First-principles data

SevenNet-0 (machine-learned potential) predicts that titania(B) has a V/N of 12.2 A^3/atom. In the lab, TiO2 (P42/mnm) shows a volume of 10.41 Å³/atom (diffraction).